Relaxed structures from a DFT study of interstitial Ta in Bi2Te3 (R-3m)

They can include metastable forms and reference structures, such as a clean host or a free molecule. Learned potentials proposed many of the starting structures, and made any amorphous part.

A periodic cell (Bi38TaTe57, atomic moments summing to 0.7 μB), relaxed in r2SCAN+rVV10:
96
Lattice="-4.3949 10.1496 -10.4599 -15.3822 3.8061 0 -4.3949 12.687 10.4599" pbc="T T T"
Bi -13.214 12.62 -8.479
Bi -17.625 12.679 -8.486
Bi -8.81 12.658 -8.392
Te -15.403 11.411 -6.778
Te -17.622 15.18 -6.764
Te -4.389 7.61 -6.729
Te -11.012 11.387 -6.735
Te -6.599 11.396 -6.717
Te -13.195 15.16 -6.741
Te -8.797 15.208 -6.724
Te -13.166 17.97 -3.77
Te -11.003 6.381 -3.719
Te -6.595 6.397 -3.718
Te -4.391 10.142 -3.689
Te -17.554 10.184 -3.705
Te -13.169 10.178 -3.687
Te -8.808 10.163 -3.701
Te -15.375 13.946 -3.7
Te -6.6 13.923 -3.697
Te -10.987 13.971 -3.703
Te -17.672 17.655 -3.738
Te -8.729 17.724 -3.741
Bi -15.435 16.49 -2.071
Bi -17.59 20.186 -2.106
Bi -8.745 20.255 -2.067
Bi -13.183 5.072 -2.015
Bi -8.789 5.134 -2.017
Bi -4.375 5.154 -1.998
Bi -15.342 8.896 -2.007
Bi -10.975 8.886 -2
Bi -6.587 8.893 -2.009
Bi -17.549 12.69 -2
Bi -13.126 12.701 -1.95
Bi -8.797 12.694 -2.003
Bi -10.893 16.517 -2.018
Bi -6.533 16.467 -2.013
Bi -19.848 16.439 -1.934
Bi -13.163 20.301 -1.806
Te -22.01 22.836 -0.058
Te -10.983 3.787 -0.014
Te -6.591 3.771 -0.043
Te -2.227 3.779 -0.033
Te -8.807 7.503 -0.012
Te -13.192 7.594 0.022
Te -4.419 7.659 0.043
Te -15.361 11.402 0.036
Te -13.151 15.242 0.019
Te -8.834 15.245 -0.02
Te -17.514 15.268 0.001
Te -19.703 19.037 -0.034
Te -15.388 19.003 0.045
Te -10.952 19.01 0.034
Te -17.552 22.794 -0.049
Te -13.182 22.866 0.044
Te -10.998 11.407 0.065
Te -6.629 11.437 0.051
Bi -15.408 6.322 2.003
Bi -11.008 6.309 2.038
Bi -6.631 6.251 2.037
Bi -17.598 10.152 2.036
Bi -4.356 10.197 1.968
Bi -6.575 13.925 2.027
Bi -15.354 13.953 2.028
Bi -13.192 17.749 2.031
Bi -15.398 21.54 2.018
Bi -19.778 21.567 1.997
Bi -13.184 10.144 2.068
Bi -8.714 10.052 2.057
Bi -10.991 13.92 2.071
Bi -17.583 17.755 2.101
Bi -8.795 17.75 2.071
Bi -11.017 21.56 2.052
Te -15.425 8.842 3.713
Te -17.587 12.693 3.699
Te -10.987 16.486 3.748
Te -6.566 16.489 3.703
Te -17.613 20.32 3.739
Te -13.2 20.285 3.738
Te -6.506 8.857 3.793
Te -13.168 12.662 3.762
Te -19.789 16.502 3.759
Te -15.372 16.465 3.756
Te -11.192 8.729 3.973
Te -8.742 12.855 3.959
Ta -8.861 10.118 4.855
Te -10.785 11.32 6.662
Te -15.375 11.383 6.715
Te -6.725 11.354 6.719
Te -17.558 15.226 6.732
Te -13.158 15.19 6.697
Te -8.787 15.354 6.735
Te -19.776 19.046 6.748
Bi -15.311 13.955 8.419
Bi -10.945 14.026 8.381
Bi -6.621 14.016 8.425
Te -4.431 12.668 10.416

A periodic cell (Bi38TaTe57, charge +2, atomic moments summing to 2 μB), relaxed in r2SCAN+rVV10:
96
Lattice="-4.3949 10.1496 -10.4599 -15.3822 3.8061 0 -4.3949 12.687 10.4599" pbc="T T T"
Bi -13.206 12.615 -8.43
Bi -17.62 12.662 -8.44
Bi -8.803 12.682 -8.363
Te -17.584 15.195 -6.752
Te -4.385 7.582 -6.701
Te -15.402 11.39 -6.736
Te -10.995 11.391 -6.701
Te -6.578 11.416 -6.705
Te -13.189 15.162 -6.733
Te -8.812 15.234 -6.724
Te -17.597 17.746 -3.769
Te -11.014 6.329 -3.732
Te -6.6 6.345 -3.744
Te -8.8 10.144 -3.743
Te -4.395 10.131 -3.743
Te -17.568 10.153 -3.716
Te -13.2 10.164 -3.733
Te -15.406 13.978 -3.73
Te -10.99 13.989 -3.724
Te -6.596 13.959 -3.743
Te -8.746 17.738 -3.732
Te -13.175 17.907 -3.689
Bi -8.785 5.06 -2.068
Bi -10.998 8.872 -2.063
Bi -6.595 8.866 -2.053
Bi -8.792 12.683 -2.056
Bi -19.794 16.473 -2.062
Bi -15.446 16.509 -2.053
Bi -13.187 5.067 -1.999
Bi -4.381 5.118 -2.021
Bi -15.355 8.879 -2.014
Bi -17.59 12.683 -2.038
Bi -13.181 12.711 -2.047
Bi -10.873 16.501 -1.985
Bi -6.56 16.472 -2.019
Bi -17.587 20.227 -2.015
Bi -8.728 20.241 -2.016
Bi -13.146 20.3 -1.738
Te -10.98 3.797 0.023
Te -6.595 3.781 -0.005
Te -2.218 3.77 -0.027
Te -13.176 7.606 0.015
Te -8.799 7.575 -0.022
Te -4.413 7.624 0.013
Te -15.367 11.404 0.018
Te -11.013 11.418 -0.019
Te -6.592 11.424 -0.027
Te -17.587 15.243 -0.001
Te -13.178 15.229 0.009
Te -8.803 15.215 -0.008
Te -19.745 19 -0.004
Te -22 22.83 -0.02
Te -17.559 22.797 -0.014
Te -8.82 22.81 -0.008
Te -15.405 18.989 0.062
Te -10.95 19.003 0.073
Te -13.183 22.867 0.072
Bi -8.818 10.124 1.898
Bi -10.981 6.248 1.999
Bi -15.39 6.319 2.011
Bi -6.665 6.27 2.01
Bi -17.615 10.141 2.029
Bi -13.245 10.177 2.014
Bi -4.382 10.182 1.991
Bi -11.094 13.937 1.991
Bi -6.529 13.913 2.031
Bi -15.402 13.953 2.029
Bi -19.763 21.554 2.038
Bi -17.576 17.748 2.099
Bi -13.189 17.744 2.081
Bi -8.784 17.713 2.094
Bi -15.39 21.55 2.067
Bi -10.988 21.556 2.092
Te -15.398 8.864 3.708
Te -17.602 12.671 3.706
Te -13.211 12.682 3.739
Te -6.556 16.443 3.733
Te -10.994 8.842 3.766
Te -6.596 8.868 3.764
Te -8.79 12.668 3.755
Te -10.987 16.443 3.752
Te -19.78 16.47 3.768
Te -15.387 16.456 3.769
Te -17.599 20.295 3.762
Te -13.19 20.283 3.769
Ta -8.8 10.128 5.09
Te -15.355 11.403 6.746
Te -13.161 15.192 6.728
Te -8.79 15.273 6.731
Te -10.859 11.338 6.757
Te -6.714 11.341 6.759
Te -17.569 15.211 6.758
Te -19.783 19.024 6.756
Bi -15.34 13.93 8.437
Bi -10.911 13.991 8.435
Bi -6.609 14.015 8.452

A periodic cell (Bi38TaTe57, charge +4, atomic moments summing to 0.7 μB), relaxed in r2SCAN+rVV10:
96
Lattice="-4.3949 10.1496 -10.4599 -15.3822 3.8061 0 -4.3949 12.687 10.4599" pbc="T T T"
Bi -17.62 12.663 -8.455
Bi -6.575 8.88 -8.354
Bi -13.196 12.605 -8.446
Bi -8.806 12.699 -8.344
Te -15.396 11.396 -6.753
Te -17.577 15.208 -6.778
Te -13.202 15.151 -6.755
Te -4.37 7.575 -6.703
Te -10.992 11.405 -6.691
Te -6.568 11.432 -6.703
Te -8.834 15.268 -6.735
Te -11.03 6.314 -3.78
Te -6.602 6.338 -3.801
Te -8.816 10.147 -3.799
Te -4.397 10.137 -3.796
Te -13.224 10.175 -3.781
Te -15.441 14.003 -3.753
Te -10.995 14.007 -3.759
Te -6.604 13.983 -3.794
Te -17.583 17.756 -3.796
Te -17.57 10.154 -3.742
Te -8.748 17.753 -3.746
Te -13.186 17.943 -3.648
Bi -8.788 5.048 -2.144
Bi -4.391 5.136 -2.054
Bi -11.02 8.869 -2.129
Bi -6.615 8.864 -2.119
Bi -17.641 12.676 -2.066
Bi -13.227 12.736 -2.132
Bi -8.803 12.684 -2.113
Bi -19.806 16.489 -2.14
Bi -13.188 5.072 -2.011
Bi -15.354 8.887 -2.031
Bi -15.506 16.499 -2.018
Bi -10.831 16.484 -1.979
Bi -6.568 16.467 -2.042
Bi -17.586 20.243 -2.047
Bi -8.672 20.234 -1.993
Bi -13.128 20.291 -1.609
Te -8.807 7.545 -0.117
Te -11.054 11.437 -0.106
Te -6.566 11.431 -0.087
Te -10.973 3.812 0.017
Te -6.597 3.799 -0.018
Te -2.225 3.782 -0.047
Te -13.173 7.615 -0.005
Te -4.428 7.64 -0.012
Te -15.372 11.411 0.006
Te -17.613 15.242 -0.017
Te -13.186 15.234 0.005
Te -8.805 15.204 -0.031
Te -19.757 18.995 -0.012
Te -21.995 22.829 -0.032
Te -17.556 22.789 -0.024
Te -8.819 22.817 -0.019
Te -15.424 18.999 0.058
Te -10.935 18.997 0.081
Te -13.182 22.888 0.088
Bi -8.86 10.137 1.583
Bi -10.992 6.207 1.947
Bi -15.395 6.33 1.985
Bi -6.698 6.251 1.983
Bi -17.648 10.178 2.008
Bi -13.314 10.202 1.97
Bi -4.401 10.186 2.008
Bi -6.481 13.931 1.983
Bi -15.423 13.971 2.019
Bi -11.158 13.956 1.954
Bi -19.726 21.559 2.036
Bi -17.566 17.75 2.111
Bi -8.759 17.7 2.106
Bi -13.188 17.752 2.087
Bi -15.375 21.567 2.087
Te -6.759 8.928 3.638
Te -8.802 12.489 3.617
Te -15.414 8.882 3.68
Te -10.842 8.96 3.671
Te -17.618 12.684 3.706
Te -13.241 12.685 3.72
Te -10.989 16.431 3.735
Te -6.541 16.429 3.719
Te -19.788 16.479 3.761
Te -15.389 16.456 3.772
Te -17.591 20.294 3.768
Te -13.179 20.288 3.773
Ta -8.799 10.143 5.216
Te -15.363 11.408 6.723
Te -13.155 15.167 6.71
Te -8.789 15.277 6.723
Te -19.789 19.03 6.748
Te -6.749 11.319 6.765
Te -10.833 11.357 6.794
Te -17.563 15.208 6.751
Bi -15.33 13.912 8.419
Bi -10.898 14.036 8.456
Bi -6.602 14.074 8.479

A periodic cell (Bi38TaTe57, charge +3, atomic moments summing to 1.4 μB), relaxed in r2SCAN+rVV10:
96
Lattice="-4.3949 10.1496 -10.4599 -15.3822 3.8061 0 -4.3949 12.687 10.4599" pbc="T T T"
Bi -13.192 12.64 -8.406
Bi -17.597 12.682 -8.423
Bi -6.563 8.891 -8.333
Bi -8.787 12.721 -8.329
Te -4.367 7.595 -6.659
Te -15.397 11.416 -6.694
Te -10.991 11.437 -6.65
Te -6.563 11.452 -6.665
Te -17.572 15.236 -6.719
Te -13.202 15.193 -6.691
Te -8.83 15.289 -6.684
Te -11.019 6.312 -3.794
Te -6.589 6.332 -3.807
Te -4.392 10.142 -3.814
Te -17.565 10.157 -3.762
Te -13.214 10.172 -3.798
Te -8.796 10.151 -3.817
Te -15.427 14.004 -3.786
Te -10.995 14.013 -3.782
Te -6.594 13.975 -3.818
Te -17.581 17.782 -3.817
Te -8.751 17.755 -3.758
Te -13.164 17.905 -3.679
Bi -8.794 5.046 -2.13
Bi -4.389 5.126 -2.051
Bi -11.016 8.875 -2.126
Bi -6.611 8.871 -2.107
Bi -17.629 12.696 -2.069
Bi -13.221 12.736 -2.119
Bi -8.805 12.694 -2.111
Bi -19.802 16.494 -2.131
Bi -15.472 16.532 -2.071
Bi -13.197 5.071 -2.016
Bi -15.365 8.891 -2.032
Bi -10.853 16.487 -1.973
Bi -6.568 16.468 -2.043
Bi -17.6 20.24 -2
Bi -8.701 20.237 -1.989
Bi -13.141 20.309 -1.655
Te -8.797 7.556 -0.098
Te -11.04 11.447 -0.099
Te -6.559 11.457 -0.086
Te -10.977 3.811 0.02
Te -6.594 3.807 0.001
Te -2.211 3.803 -0.018
Te -13.164 7.624 -0.002
Te -4.418 7.639 -0.002
Te -15.376 11.429 0.01
Te -13.193 15.239 0.013
Te -8.785 15.214 -0.012
Te -17.597 15.255 -0.004
Te -19.763 19.008 0.007
Te -21.98 22.83 -0.009
Te -17.557 22.813 0.006
Te -8.811 22.829 0.004
Te -15.415 18.999 0.09
Te -10.937 19.004 0.098
Te -13.18 22.897 0.098
Bi -8.834 10.144 1.655
Bi -10.971 6.249 1.998
Bi -6.672 6.277 2.014
Bi -15.372 6.352 2.016
Bi -17.623 10.194 2.042
Bi -13.275 10.215 1.993
Bi -4.376 10.214 2.003
Bi -15.408 13.983 2.044
Bi -11.123 13.965 1.974
Bi -6.505 13.923 2.075
Bi -8.752 17.718 2.12
Bi -17.557 17.766 2.131
Bi -13.171 17.758 2.113
Bi -19.73 21.565 2.073
Bi -15.364 21.583 2.11
Te -15.395 8.907 3.735
Te -6.717 8.948 3.68
Te -10.87 8.958 3.684
Te -8.813 12.545 3.681
Te -17.621 12.712 3.752
Te -13.224 12.698 3.761
Te -10.978 16.44 3.781
Te -19.778 16.479 3.82
Te -15.384 16.477 3.816
Te -6.55 16.451 3.792
Te -17.584 20.312 3.816
Te -13.178 20.301 3.817
Ta -8.791 10.151 5.232
Te -15.343 11.396 6.709
Te -17.569 15.201 6.73
Te -13.147 15.166 6.685
Te -8.773 15.26 6.693
Te -19.787 19.026 6.719
Te -6.708 11.345 6.779
Te -10.866 11.354 6.781
Bi -15.339 13.914 8.419
Bi -10.91 14.025 8.445
Bi -6.608 14.054 8.464

A periodic cell (Bi38TaTe57, charge +1, atomic moments summing to 1.4 μB), relaxed in r2SCAN+rVV10:
96
Lattice="-4.3949 10.1496 -10.4599 -15.3822 3.8061 0 -4.3949 12.687 10.4599" pbc="T T T"
Bi -17.582 12.681 -8.435
Bi -13.174 12.659 -8.44
Bi -8.781 12.693 -8.39
Te -4.379 7.598 -6.694
Te -15.374 11.42 -6.717
Te -10.988 11.416 -6.696
Te -6.583 11.417 -6.7
Te -17.573 15.208 -6.72
Te -13.184 15.207 -6.709
Te -8.791 15.228 -6.71
Te -11.013 6.325 -3.768
Te -6.598 6.347 -3.761
Te -8.799 10.13 -3.761
Te -4.419 10.13 -3.762
Te -17.573 10.153 -3.763
Te -13.195 10.154 -3.771
Te -6.597 13.928 -3.76
Te -15.422 13.976 -3.793
Te -10.978 13.955 -3.763
Te -17.629 17.732 -3.789
Te -8.723 17.712 -3.754
Te -13.162 17.876 -3.773
Bi -11.02 8.863 -2.063
Bi -17.591 12.695 -2.075
Bi -8.802 12.661 -2.056
Bi -15.449 16.496 -2.111
Bi -17.578 20.22 -2.052
Bi -13.212 5.056 -2.041
Bi -8.804 5.094 -2.038
Bi -4.396 5.116 -2.032
Bi -15.378 8.873 -2.047
Bi -6.611 8.862 -2.04
Bi -13.17 12.684 -2.033
Bi -19.836 16.441 -2.011
Bi -6.557 16.447 -2.029
Bi -10.892 16.469 -2.021
Bi -8.741 20.221 -2.018
Bi -13.17 20.289 -1.828
Te -10.989 3.798 0
Te -6.591 3.787 -0.031
Te -2.203 3.767 -0.035
Te -13.185 7.603 -0.006
Te -8.796 7.553 -0.028
Te -4.394 7.632 0.016
Te -15.377 11.411 -0.004
Te -11.052 11.44 -0.049
Te -6.599 11.411 0.02
Te -17.56 15.236 -0.013
Te -13.179 15.235 -0.008
Te -8.797 15.221 -0.028
Te -19.728 19.015 -0.002
Te -15.397 18.998 0.043
Te -10.963 19 0.034
Te -21.99 22.83 -0.035
Te -17.562 22.817 -0.023
Te -13.185 22.843 0.037
Te -8.811 22.809 -0.022
Bi -15.362 6.329 2.026
Bi -10.96 6.29 2.008
Bi -6.616 6.34 2.042
Bi -17.578 10.164 2.045
Bi -13.218 10.192 1.99
Bi -4.385 10.163 2.021
Bi -15.368 13.972 2.02
Bi -11.05 13.954 1.986
Bi -19.73 21.564 2.045
Bi -8.852 10.133 2.087
Bi -6.539 13.914 2.069
Bi -8.756 17.741 2.071
Bi -17.557 17.756 2.072
Bi -13.172 17.755 2.074
Bi -15.366 21.562 2.056
Bi -10.967 21.564 2.064
Te -15.376 8.87 3.731
Te -17.567 12.686 3.739
Te -13.184 12.684 3.745
Te -11.075 8.827 3.839
Te -19.774 16.48 3.787
Te -15.377 16.471 3.784
Te -10.974 16.464 3.753
Te -6.555 16.479 3.751
Te -17.583 20.3 3.777
Te -13.183 20.296 3.778
Te -6.421 8.791 3.931
Te -8.797 12.818 3.881
Ta -8.732 10.143 4.929
Te -10.861 11.341 6.683
Te -6.702 11.335 6.694
Te -15.356 11.382 6.702
Te -17.581 15.197 6.707
Te -13.171 15.183 6.68
Te -8.793 15.286 6.701
Te -19.802 19.017 6.703
Bi -15.348 13.926 8.397
Bi -10.965 14.008 8.411
Bi -6.639 14.006 8.43

A periodic cell (Bi38TaTe57, charge +5), relaxed in r2SCAN+rVV10:
96
Lattice="-4.3949 10.1496 -10.4599 -15.3822 3.8061 0 -4.3949 12.687 10.4599" pbc="T T T"
Bi -13.195 12.628 -8.417
Bi -17.618 12.667 -8.445
Bi -6.564 8.9 -8.342
Bi -8.788 12.732 -8.325
Te -4.376 7.592 -6.675
Te -15.407 11.419 -6.716
Te -10.993 11.437 -6.662
Te -6.567 11.453 -6.675
Te -17.582 15.219 -6.746
Te -13.215 15.188 -6.727
Te -8.844 15.291 -6.7
Te -11.024 6.323 -3.819
Te -6.594 6.34 -3.83
Te -8.807 10.149 -3.841
Te -4.407 10.145 -3.844
Te -17.57 10.162 -3.782
Te -13.218 10.179 -3.822
Te -15.424 14.005 -3.798
Te -10.995 14.018 -3.801
Te -6.598 13.969 -3.845
Te -17.586 17.779 -3.834
Te -8.755 17.756 -3.776
Te -13.164 17.942 -3.708
Bi -8.801 5.052 -2.168
Bi -11.032 8.875 -2.155
Bi -13.223 12.743 -2.157
Bi -19.81 16.499 -2.178
Bi -4.391 5.139 -2.068
Bi -15.37 8.897 -2.06
Bi -6.628 8.865 -2.138
Bi -17.661 12.698 -2.106
Bi -8.817 12.69 -2.148
Bi -15.482 16.534 -2.087
Bi -6.571 16.466 -2.071
Bi -13.209 5.072 -2.05
Bi -10.816 16.484 -1.961
Bi -17.59 20.248 -2.016
Bi -8.688 20.246 -2.006
Bi -13.122 20.34 -1.63
Te -8.803 7.568 -0.102
Te -11.036 11.451 -0.1
Te -6.561 11.464 -0.085
Te -21.988 22.835 -0.053
Te -10.985 3.807 0.003
Te -6.597 3.813 -0.017
Te -2.216 3.804 -0.045
Te -13.175 7.626 -0.02
Te -4.418 7.652 -0.019
Te -15.384 11.436 0.005
Te -13.195 15.24 0.011
Te -8.781 15.217 -0.045
Te -17.586 15.258 -0.019
Te -19.77 19.014 -0.012
Te -15.41 19.008 0.043
Te -17.565 22.82 -0.029
Te -10.939 19.016 0.067
Te -13.178 22.905 0.07
Bi -8.816 10.173 1.562
Bi -11.005 6.175 1.919
Bi -13.342 10.224 1.926
Bi -11.153 13.973 1.949
Bi -15.382 6.347 1.998
Bi -6.692 6.252 1.978
Bi -17.642 10.214 2.036
Bi -4.331 10.235 1.957
Bi -15.402 14.004 2.046
Bi -6.453 13.955 2.045
Bi -19.715 21.585 2.049
Bi -8.752 17.718 2.109
Bi -17.529 17.794 2.118
Bi -13.157 17.773 2.103
Bi -15.358 21.599 2.098
Te -15.409 8.904 3.706
Te -10.86 8.961 3.713
Te -6.715 8.959 3.689
Te -8.796 12.535 3.691
Te -17.625 12.724 3.742
Te -13.228 12.695 3.739
Te -10.982 16.449 3.763
Te -19.75 16.498 3.786
Te -15.375 16.5 3.805
Te -6.547 16.468 3.763
Te -17.579 20.331 3.795
Te -13.18 20.315 3.8
Ta -8.824 10.104 5.131
Te -6.758 11.337 6.725
Te -15.337 11.386 6.671
Te -10.847 11.355 6.748
Te -17.574 15.207 6.698
Te -13.143 15.179 6.663
Te -8.774 15.277 6.677
Te -19.792 19.038 6.696
Bi -15.342 13.884 8.361
Bi -10.902 14.05 8.429
Bi -6.602 14.088 8.461
Te -4.42 12.681 10.435

A periodic cell (Bi38TaTe57, atomic moments summing to 0.7 μB), relaxed in r2SCAN+rVV10:
96
Lattice="-4.3949 10.1496 -10.4599 -15.3822 3.8061 0 -4.3949 12.687 10.4599" pbc="T T T"
Bi -17.588 12.69 -8.446
Bi -13.193 12.653 -8.449
Bi -8.787 12.684 -8.386
Te -4.383 7.617 -6.698
Te -15.39 11.423 -6.727
Te -11.003 11.417 -6.7
Te -6.59 11.415 -6.687
Te -17.58 15.202 -6.711
Te -13.186 15.191 -6.712
Te -8.801 15.228 -6.7
Te -11.011 6.342 -3.77
Te -6.59 6.365 -3.752
Te -8.747 17.728 -3.761
Te -13.168 17.909 -3.795
Te -8.797 10.139 -3.734
Te -4.407 10.124 -3.734
Te -17.569 10.16 -3.737
Te -13.182 10.155 -3.736
Te -15.382 13.948 -3.736
Te -6.603 13.925 -3.743
Te -10.987 13.955 -3.732
Te -17.649 17.686 -3.745
Bi -8.806 5.083 -2.055
Bi -15.424 16.493 -2.064
Bi -13.204 5.069 -2.04
Bi -4.397 5.129 -2.009
Bi -15.376 8.876 -2.025
Bi -10.999 8.859 -2.032
Bi -6.607 8.873 -2.014
Bi -17.577 12.686 -2.024
Bi -13.154 12.677 -1.984
Bi -8.798 12.674 -2.021
Bi -19.839 16.437 -1.989
Bi -10.921 16.496 -2.024
Bi -6.567 16.457 -2.028
Bi -17.62 20.208 -2.034
Bi -8.762 20.243 -2.045
Bi -13.19 20.3 -1.84
Te -8.802 7.464 -0.068
Te -10.989 3.787 -0.02
Te -6.598 3.767 -0.035
Te -2.205 3.773 -0.019
Te -13.187 7.602 0.011
Te -15.375 11.406 0.022
Te -10.985 11.402 0.037
Te -13.168 15.238 0.009
Te -8.814 15.238 -0.02
Te -17.542 15.252 0.003
Te -19.74 19.021 -0.009
Te -15.39 19.011 0.044
Te -10.966 19.017 0.03
Te -21.997 22.841 -0.048
Te -17.561 22.81 -0.046
Te -13.188 22.859 0.034
Te -4.401 7.654 0.051
Te -6.625 11.423 0.069
Bi -15.369 6.332 2.033
Bi -10.971 6.309 2.036
Bi -6.616 6.284 2.017
Bi -13.186 10.169 2.045
Bi -4.363 10.178 2.02
Bi -15.349 13.963 2.039
Bi -19.747 21.571 2.024
Bi -15.374 21.569 2.043
Bi -8.77 10.005 2.062
Bi -17.577 10.156 2.058
Bi -10.991 13.936 2.051
Bi -6.584 13.927 2.103
Bi -17.57 17.761 2.087
Bi -13.17 17.759 2.063
Bi -8.771 17.764 2.065
Bi -10.983 21.577 2.057
Te -6.561 16.518 3.746
Te -15.386 8.861 3.752
Te -17.566 12.688 3.75
Te -13.171 12.679 3.775
Te -19.779 16.507 3.795
Te -15.374 16.479 3.783
Te -10.974 16.488 3.763
Te -17.595 20.32 3.768
Te -13.191 20.304 3.771
Te -11.108 8.802 3.923
Te -6.49 8.834 3.868
Te -8.785 12.905 4.021
Ta -8.793 10.214 4.87
Te -13.166 15.149 6.635
Te -10.858 11.321 6.663
Te -15.372 11.37 6.702
Te -6.719 11.352 6.676
Te -17.583 15.215 6.699
Te -8.789 15.329 6.713
Te -19.797 19.034 6.705
Bi -15.345 13.949 8.392
Bi -10.974 14.006 8.375
Bi -6.641 14.004 8.418
Te -4.421 12.673 10.432

A periodic cell (Bi38TaTe57, charge +2, atomic moments summing to 2 μB), relaxed in r2SCAN+rVV10:
96
Lattice="-4.3949 10.1496 -10.4599 -15.3822 3.8061 0 -4.3949 12.687 10.4599" pbc="T T T"
Bi -6.582 8.875 -8.356
Bi -13.196 12.63 -8.416
Bi -17.606 12.669 -8.423
Bi -8.793 12.687 -8.351
Te -4.383 7.591 -6.667
Te -15.401 11.402 -6.7
Te -11 11.413 -6.665
Te -6.58 11.424 -6.667
Te -17.579 15.208 -6.71
Te -13.197 15.177 -6.691
Te -8.815 15.242 -6.684
Te -11.012 6.319 -3.767
Te -6.595 6.328 -3.777
Te -17.566 10.143 -3.753
Te -8.797 10.136 -3.779
Te -4.396 10.123 -3.779
Te -13.197 10.153 -3.767
Te -6.595 13.941 -3.783
Te -15.405 13.97 -3.771
Te -10.987 13.976 -3.762
Te -17.6 17.739 -3.798
Te -8.748 17.733 -3.763
Te -13.171 17.868 -3.731
Bi -8.795 5.054 -2.079
Bi -11.007 8.866 -2.077
Bi -6.604 8.858 -2.069
Bi -17.602 12.678 -2.055
Bi -13.192 12.706 -2.062
Bi -8.8 12.677 -2.072
Bi -19.807 16.464 -2.071
Bi -15.449 16.511 -2.075
Bi -13.201 5.059 -2.019
Bi -4.388 5.106 -2.036
Bi -15.367 8.873 -2.028
Bi -10.88 16.485 -1.995
Bi -6.567 16.459 -2.038
Bi -17.59 20.224 -2.022
Bi -8.733 20.231 -2.013
Bi -13.158 20.29 -1.767
Te -10.986 3.794 0.015
Te -6.595 3.784 -0.004
Te -2.212 3.777 -0.016
Te -13.177 7.605 0.012
Te -8.795 7.571 -0.027
Te -4.409 7.621 0.01
Te -15.375 11.41 0.017
Te -11.013 11.421 -0.025
Te -6.59 11.422 -0.023
Te -17.58 15.236 0
Te -13.188 15.227 0.012
Te -8.794 15.215 -0.011
Te -19.756 19.002 0.001
Te -21.988 22.822 -0.018
Te -17.565 22.802 -0.011
Te -8.817 22.812 -0.002
Te -15.408 18.992 0.067
Te -10.958 19 0.068
Te -13.186 22.86 0.067
Bi -8.82 10.129 1.906
Bi -15.378 6.326 2.032
Bi -10.97 6.25 2.008
Bi -6.652 6.275 2.026
Bi -13.244 10.187 2.013
Bi -4.376 10.185 2.006
Bi -11.09 13.95 1.995
Bi -15.395 13.962 2.048
Bi -17.609 10.16 2.054
Bi -6.526 13.915 2.065
Bi -8.773 17.722 2.103
Bi -17.566 17.753 2.112
Bi -13.18 17.751 2.097
Bi -19.749 21.556 2.059
Bi -15.379 21.563 2.086
Te -15.394 8.878 3.746
Te -10.998 8.858 3.778
Te -6.572 8.855 3.79
Te -17.602 12.688 3.754
Te -13.209 12.686 3.77
Te -8.803 12.693 3.785
Te -19.783 16.471 3.807
Te -15.386 16.472 3.807
Te -10.988 16.453 3.782
Te -6.563 16.46 3.776
Te -17.592 20.299 3.8
Te -13.191 20.292 3.804
Ta -8.787 10.133 5.088
Te -10.887 11.345 6.723
Te -6.696 11.342 6.733
Te -15.35 11.386 6.705
Te -17.579 15.197 6.719
Te -13.157 15.181 6.69
Te -8.78 15.257 6.693
Te -19.789 19.014 6.718
Bi -15.349 13.914 8.412
Bi -10.924 13.993 8.424
Bi -6.619 14.016 8.447

A periodic cell (Bi38TaTe57, charge +4, atomic moments summing to 0.7 μB), relaxed in r2SCAN+rVV10:
96
Lattice="-4.3949 10.1496 -10.4599 -15.3822 3.8061 0 -4.3949 12.687 10.4599" pbc="T T T"
Bi -13.194 12.622 -8.426
Bi -17.605 12.667 -8.433
Bi -6.569 8.883 -8.344
Bi -8.795 12.708 -8.334
Te -4.374 7.582 -6.673
Te -15.4 11.404 -6.712
Te -11 11.425 -6.661
Te -6.571 11.44 -6.674
Te -17.573 15.221 -6.737
Te -13.217 15.176 -6.715
Te -8.838 15.272 -6.695
Te -11.025 6.309 -3.807
Te -6.595 6.321 -3.83
Te -17.571 10.148 -3.779
Te -8.807 10.138 -3.832
Te -4.399 10.13 -3.839
Te -13.217 10.166 -3.811
Te -15.429 13.996 -3.787
Te -11.001 13.997 -3.8
Te -6.601 13.959 -3.836
Te -8.751 17.746 -3.771
Te -17.586 17.758 -3.832
Te -13.185 17.904 -3.697
Bi -8.799 5.039 -2.154
Bi -19.812 16.48 -2.156
Bi -4.396 5.121 -2.072
Bi -15.37 8.886 -2.053
Bi -11.025 8.865 -2.138
Bi -6.619 8.856 -2.135
Bi -17.652 12.681 -2.09
Bi -13.231 12.731 -2.141
Bi -8.815 12.68 -2.131
Bi -6.57 16.451 -2.064
Bi -13.206 5.064 -2.034
Bi -15.504 16.512 -2.048
Bi -10.848 16.471 -1.993
Bi -17.588 20.23 -2.039
Bi -8.678 20.221 -1.984
Bi -13.15 20.288 -1.639
Te -8.797 7.55 -0.108
Te -11.04 11.438 -0.094
Te -6.562 11.438 -0.103
Te -10.984 3.801 0.007
Te -6.597 3.799 -0.018
Te -2.216 3.795 -0.036
Te -13.176 7.616 -0.014
Te -4.422 7.631 -0.017
Te -15.384 11.419 0.005
Te -17.603 15.241 -0.019
Te -13.198 15.229 0.009
Te -8.792 15.206 -0.036
Te -19.766 18.995 -0.012
Te -21.983 22.82 -0.032
Te -17.564 22.8 -0.02
Te -8.815 22.817 -0.01
Te -15.428 18.994 0.075
Te -10.951 18.996 0.066
Te -13.191 22.882 0.081
Bi -8.84 10.145 1.612
Bi -10.983 6.208 1.944
Bi -15.378 6.339 2.009
Bi -6.684 6.255 2.005
Bi -17.64 10.202 2.041
Bi -13.311 10.212 1.96
Bi -4.399 10.2 2.001
Bi -6.484 13.92 2.016
Bi -15.418 13.982 2.038
Bi -11.142 13.963 1.967
Bi -8.756 17.705 2.113
Bi -17.559 17.756 2.127
Bi -13.176 17.754 2.104
Bi -19.716 21.557 2.059
Bi -15.369 21.576 2.105
Te -15.407 8.896 3.717
Te -6.725 8.928 3.69
Te -10.851 8.959 3.679
Te -8.807 12.529 3.67
Te -17.634 12.71 3.749
Te -13.237 12.687 3.747
Te -10.987 16.438 3.771
Te -6.556 16.438 3.756
Te -19.785 16.477 3.8
Te -15.389 16.473 3.81
Te -17.588 20.301 3.809
Te -13.185 20.295 3.805
Ta -8.8 10.142 5.216
Te -15.343 11.383 6.683
Te -10.87 11.358 6.74
Te -17.573 15.195 6.715
Te -13.149 15.162 6.666
Te -8.769 15.253 6.681
Te -19.798 19.02 6.711
Te -6.741 11.32 6.754
Bi -15.336 13.891 8.387
Bi -10.909 14.032 8.431
Bi -6.611 14.072 8.486
